{"compound": "rhombohedral AlBiO3", "system": "at 10 GPa", "method": "LDA", "theoretical Eg^dir [eV]": 2.846}
{"compound": "inverse perovskite BaLiF3", "experiment": "optical gap = 10.08 eV (single crystal, VUV absorption edge)", "method": "HSE06@PBE", "theoretical Eg^dir [eV]": 8.876}
{"compound": "monoclinic Ge3Si3N8", "space_group": "C2, no. 5", "system": "+2% biaxial strain in the (010) plane, other dimensions held", "method": "PBE0@PBE", "theoretical Eg^dir [eV]": 4.854}
{"compound": "cubic MgLi6Br8", "space_group": "Fm-3m, no. 225", "system": "on the lattice of Li6MgCl8", "method": "HSE06@PBE", "theoretical Eg^dir [eV]": 6.122}
{"compound": "ZrWO5", "space_group": "I4mm", "method": "r²SCAN", "theoretical Eg^dir [eV]": 1.804}
{"compound": "alpha-AlLiO2", "method": "PBEsol+D3(BJ)", "theoretical Eg^dir [eV]": 6.599}
{"compound": "rhombohedral NbTaLiAgO6", "space_group": "R3, no. 146", "system": "on the lattice of NaLiTaNbO6", "method": "HSE06@PBE", "theoretical Eg^dir [eV]": 4.235}
{"compound": "rhombohedral SnGeSi6", "space_group": "R3m, no. 160", "system": "at 3 GPa", "method": "GW (G0W0 from PBE)", "theoretical Eg^dir [eV]": 0.539}